{"formula": "GaYN₂", "sg": "Cm", "xc": "PET-MAD-S 1.6 (machine-learned potential)", "K_0 [GPa]": 129}
{"formula": "GaN", "sg": "P6̄m2", "xc": "rev-vdW-DF2", "K_0 [GPa]": 88, "expt.": "GaN (wurtzite, P63mc): bulk modulus = 210 GPa (Brillouin scattering)"}
{"formula": "Zr2Ta3", "sg": "R-3m", "xc": "PET-OMat-S (machine-learned potential)", "K_0 [GPa]": 133}
{"formula": "Pb₂SnTiO₆", "sg": "I4mm", "xc": "DFT (PBE)", "K_0 [GPa]": 67}
{"formula": "Li₂In", "sg": "Cmcm", "xc": "PET-OMat-S (machine-learned potential)", "K_0 [GPa]": 28}
{"formula": "ScAuSn", "sg": "F-43m", "case": "on the lattice of LuAuSn", "xc": "DFT (PBE)", "K_0 [GPa]": 63}
{"formula": "cubic SrZrO₃", "sg": "Pm3̄m", "xc": "CHGNet 0.3.0 (machine-learned potential)", "K_0 [GPa]": 149, "expt.": "SrZrO3 (Pnma): bulk modulus = 157 GPa (powder, quoted from McKnight et al. and Knight and Bull)"}
{"formula": "Y₃AlN₄", "sg": "Pm", "xc": "DFT (r2SCAN)", "K_0 [GPa]": 129}
{"formula": "BaAlBO₃F₂", "sg": "P6̄2c", "xc": "DFT (PBEsol)", "K_0 [GPa]": 77}
{"formula": "MgCd₂S₃", "sg": "P6₃mc", "xc": "PET-OMAD-S+D3(BJ) (machine-learned potential)", "K_0 [GPa]": 63}
{"formula": "HgCuSTe", "sg": "P4̄m2", "xc": "MACE-MPA-0 (machine-learned potential)", "K_0 [GPa]": 47}
{"formula": "Ga3Al3AsSb5", "sg": "P3m1", "xc": "PET-OMAD-S (machine-learned potential)", "K_0 [GPa]": 51}
{"formula": "SiGe", "sg": "P6₃/mmc", "xc": "DFT (PBE)", "K_0 [GPa]": 73}
{"formula": "cubic perovskite RbMnF₃", "xc": "DFT (r2SCAN)", "K_0 [GPa]": 72, "expt.": "bulk modulus = 67.5 GPa (adiabatic)"}
{"formula": "Sc₄GaN₅", "sg": "I4/mmm", "xc": "SevenNet-l3i5 (machine-learned potential)", "K_0 [GPa]": 198}
{"formula": "Cu₂YGaS₄", "sg": "I4̄", "xc": "SevenNet-l3i5 (machine-learned potential)", "K_0 [GPa]": 63}